DFT results

formula; space group; case; method; remark; result; experiment
trigonal C3 Ta2 Ti1; No. 164; N_C center (site 4 of 4), 1 in 24; SevenNet-0 (machine-learned potential); -; substitution energy E_sub -0.9 eV; -
rhombohedral ordered Cd0.8Hg0.2S0.4Se0.6; No. 160; -; PBEsol; doubtful: the gap is so narrow that the bands may be crossed or inverted; calculated minimum direct energy gap 0.027 eV; -
monoclinic Nb1 Ta2 W3; No. 12; Hf_Ta center (site 2 of 3), 1 in 12; rMS-RPBEl; doubtful: it includes the strain energy of another functional's geometry; substitution energy E_sub 0.7 eV; -
tetragonal Bi1 In1; No. 129; (101) surface plane, 3.5 Å film; r²SCAN; doubtful: it includes the strain energy of another functional's geometry; γ_surf 0.3 J m-2; -
In7P5Sb2; R3m; neutral In vacancy (site 2 of 7), 42-atom cell; N12; doubtful: the moment doesn't fit the electron count, so bands are partly filled on this k-mesh; "total spin magnetic moment of the cell 1.859 μB; maximum atom-resolved spin moment 0.223 μB"; -
orthorhombic Ge3 Si2 Sn1; No. 25; -; r²SCAN; -; "cell length a 4.053 Å; length of lattice vector b 4.063 Å; lattice parameter c 17.26 Å"; -
tetragonal Mg1 Pd6 Sc1; No. 123; -; HSE12s; -; mean density of states in a window of roughly ±0.4 eV centred on E_F 0.532 states/eV per atom; -
monoclinic Na1 Rb1 S2 Zn1; No. 15; (100) surface plane, 10.1 Å film; r2SCAN+SOC; -; E_vac − E_VBM 5.0 eV; -
orthorhombic Al1 Y4 Zn3; No. 47; C_i^× center, 32-atom cell, from the pure elements; PBEsol; -; E_form -0.1 eV; -
Ga3Al5As4Sb4; P1; -; r²SCAN; -; "calculated widest band gap in the vicinity of the Fermi level 0.249 eV; calculated energy gap between occupied and unoccupied states 0.249 eV"; -
trigonal Cu2 Sb2 Sn1 Sr1; No. 164; V_Sb^× center, 24-atom cell; vdW-DF-cx; -; mean density of states in a window of roughly ±0.4 eV centred on E_F 0.388 states/eV per atom; -
CaScCu2Ga2; P-3m1; (11-20) surface, 6.4 Å film; r2SCAN+D3(BJ)-ATM; -; γ_surf 1.7 J m-2; -
Zr2Ti2C3; C2/m; -; r²SCAN; -; mean density of states in a window of roughly ±0.2 eV centred on E_F 0.389 states/eV per atom; -
tetragonal Rh5 Si1 Zn4; No. 123; (101) surface plane, 11.6 Å film; r2SCAN+D3(BJ); -; calculated E_g 0.0 eV; -
BaPd2Al3; Cmcm; -; LAK; -; mean density of states in a window of roughly ±0.4 eV centred on E_F 0.417 states/eV per atom; -
rhombohedral Ba1 Cu4 P2; No. 166; (10-11) surface plane, 6.9 Å film; r²SCAN; -; "mean nearest-neighbour (NN) spacing 2.473 Å; geometric slab thickness excluding atomic radii 6.102 Å; shortest interatomic distance 2.273 Å"; -
rhombohedral Al3 Ir1 Mg2; No. 166; V_Ir^× center, 24-atom cell; r2SCAN+SOC; -; mean density of states in a window of roughly ±0.4 eV centred on E_F 0.320 states/eV per atom; -
rhombohedral K1 S2 Sm1; No. 166; -; r²SCAN; -; average volume per atom 27 A^3/atom; volume = 26.78 Å³/atom (293 K, diffraction)
monoclinic Ba8 Pd2 Pt3; No. 12; (110) surface plane, 22.9 Å film; r²SCAN; -; "mean nearest-neighbour (NN) spacing 3.093 Å; geometric slab thickness excluding atomic radii 21.36 Å; shortest interatomic distance 2.988 Å"; -
orthorhombic Ir3 Ni1; No. 47; (110) surface plane, 6.5 Å film; PBEsol; -; electron work function 5.4 eV; -
trigonal K6 O2 Se1; No. 162; (11-20) surface plane, 6.9 Å film; MACE-MPA-0 (machine-learned potential); -; γ_surf 0.2 J m-2; -
MoTlO4; Cmmm; -; PBEsol; -; calculated E_g 0.0 eV; -
tetragonal Cu1 O4 Pr2; No. 139; (100) surface plane, 3.9 Å film; PBEsol; -; "mean density of states in a window of roughly ±0.2 eV centred on E_F 1.839 states/eV per atom; spin polarization near the Fermi level 98.48 %; maximum atom-resolved spin moment 1.499 μB"; -
monoclinic ordered Ba0.5Sr0.5PdTe; No. 7; -; r²SCAN; -; ΔH_f -1.3 eV/atom; -
orthorhombic Ag5 Cu4; No. 69; -; PBEsol; without LO-TO splitting; maximum zone-center phonon frequency (no LO-TO splitting) 236 1/cm; -
tetragonal Al2 Co3 Ti1; No. 123; (110) surface plane, 8.2 Å film; LDA; doubtful: it includes the strain energy of another functional's geometry; γ_surf 2.4 J m-2; -
AuAgSn2; P21/m; -; vdW-DF; -; mean density of states in a window of roughly ±0.2 eV centred on E_F 0.425 states/eV per atom; -
RuSn4; Ccce; (110) surface, 11.0 Å film; HSE06; -; electron work function 4.3 eV; -
Co1 Mn2 O6; -; Co_Mn^× center in a sheet, 27-atom cell; HSE06; "not the ground state; doubtful: two programs disagree under PBEsol"; total spin magnetic moment of the cell 19 μB; -
ScIn4AlN6; C2; -; r2SCAN0; -; "calculated widest band gap in the vicinity of the Fermi level 2.968 eV; calculated energy gap between occupied and unoccupied states 2.968 eV"; -
MgHg3ZnTe5; R3m; (11-20) surface, 9.1 Å film; HSE06; -; calculated E_g 1.7 eV; -
hexagonal Al2 Hf1 Pt4 Sc1; No. 187; Nb_Hf center, 1 in 4; SOGGA; doubtful; substitution energy E_sub 1.4 eV; -